DFT results

zirconium nickel silicide (ZrNi₂Si₃) (No. 139); r2SCAN meta-GGA; enthalpy of formation -0.71 eV per atom
K2NiF4-type K₂ZnF₄; r²SCAN+rVV10; cell volume per atom 15.0 Å³ per atom [experiment: volume = 15.42 Å³/atom (diffraction)]
In2 P1 Sb1 (No. 122), Sn(In); the study of a defect (r²SCAN+rVV10, against HSE06's band edges); defect formation energy for a midgap Fermi level, minimized over the allowed atomic chemical potentials 0.13 eV
intermetallic Ni₄Al (No. 87); r²SCAN+rVV10; cell volume per atom 10.8 Å³ per atom